formula, space group, case, method, remark, result, observed
ζ-Cu10Sn3, P6_3/m, "substitutional lithium on the copper site (site 1 of 4), 1 out of 20", DFT (r2SCAN), -, lattice constant a 7.312 Å; lattice constant c 7.832 Å; mean distance from the doped site to its 6 nearest neighbours 2.628 Å; change in volume per atom 0.676 %, -
K2Li2SnTe4, Fmm2, "(110) face, 17.3 Å thick", DFT (r2SCAN), -, ionization energy 5.67 eV, -
Ca2Zn2In, P4/mbm, "substitutional aluminum on the indium site, 1 out of 6", hybrid DFT (HSE06), -, density of states within about 0.4 eV of the Fermi level 0.490 states/eV per atom, -
ScCuPb, P-62m, -, vdW-DF, -, computed band gap 0.00 eV, -
Pd3Ni4Ge4, Imm2, "substitutional aluminum on the germanium site (9-fold site), 1 out of 12", DFT-PBEsol, -, substitution energy -0.60 eV, -
CsAgCl3, I4/mmm, "K substituting for Cs, 1 in 6", r²SCAN+SOC, doubtful: it includes the strain energy of another functional's geometry, substitution energy 0.40 eV, -
PbSbO2I, Cmcm, -, AM05, -, computed band gap 1.67 eV, "PbSbO2I (alloy, I4/mmm): band gap 2.48 eV (UV/Vis diffuse reflectance)"
HgPbO3, R-3, "(11-20) face, 8.7 Å thick", MS1, doubtful: it includes the strain energy of another functional's geometry, surface energy 0.57 J/m2, -
MgY2Rh, P4/mmm, "neutral interstitial helium, supercell of 32 atoms", PBEsol+DMFT, -, largest lasting moment of a d shell in the paramagnet 0.084 μB; largest instantaneous moment of a d shell 1.194 μB, -
CdSnAs2, P-4m2, "neutral arsenic-on-tin antisite, 32-atom cell, μ_i = μ_i(pure element)", DFT (LDA), doubtful, defect formation energy 1.06 eV, -
PuCo2, Fd-3m, "substitutional ruthenium on the cobalt site, 1 out of 16", N12, doubtful, density of states within about 0.4 eV of the Fermi level 2.359 states/eV per atom; spin polarisation near the Fermi level 71.21 %; net spin moment of the cell 29.08 μB; largest spin moment on one atom 4.961 μB, -
antifluorite Mg2Ge, Fm-3m, "Sb substituting for Mg, 1 in 32", SevenNet-0+D3(BJ) (machine-learned potential), -, substitution energy 1.13 eV, -
AuAg4Al, Cmmm, "(010) face, 12.5 Å thick", EAM (force field), -, surface energy 0.87 J/m2, -
CaPtAl, Pnma, "(100) face, 3.5 Å thick", DFT-PBEsol, -, surface energy 1.26 J/m2, -
Pb4S3Se, Pmmn, "(100) face, 10.5 Å thick", DFT-PBEsol, -, surface energy 0.53 J/m2, -
Cd2SnO4, Pbam, "Re substituting for Sn, 1 in 4", TPSSh, "doubtful: the moment doesn't fit the electron count, so bands are partly filled on this k-mesh", computed widest gap near the Fermi level 0.661 eV; computed gap between filled and empty levels 0.000 eV; net spin moment of the cell 2.5 μB; largest spin moment on one atom 2.114 μB, -
BaIr2As2, I4/mmm, "(100) surface, 6.1 Å film", r²SCAN+rVV10+SOC, doubtful: it includes the strain energy of another functional's geometry, surface energy 1.27 J/m2, -
Fr2CuF6, Fm-3m, "substitutional silver on the copper site, 1 out of 4", DFT (r2SCAN), "doubtful: the cells may differ in a second way, such as a distortion that only some of them made, so their differences needn't come from the stated change", substitution energy 1.38 eV, -
Mg2GaGe, P2_1/m, "(010) face, 4.0 Å thick", DFT-PBEsol, -, work function 3.96 eV, -
TiMo3, Immm, -, N12, -, density of states within about 0.4 eV of the Fermi level 0.722 states/eV per atom, -
SiSn, P63mc, "(11-20) surface, 4.2 Å film, hydrogen-capped", hybrid DFT (HSE06), -, ionization energy 5.85 eV, -
Sc5Pd4Si6, C2/m, "neutral vacant silicon site (next to 2 Pd, 6 Sc and 1 Si), supercell of 30 atoms", OFR2, -, density of states within about 0.4 eV of the Fermi level 0.455 states/eV per atom, -
Zr5S4, I4/m, -, SOGGA11, -, density of states within about 0.4 eV of the Fermi level 0.673 states/eV per atom, -
ZrSn2S2Se4, C2/m, -, r²SCAN+rVV10, doubtful: it includes the strain energy of another functional's geometry, energy of formation -0.82 eV/atom, -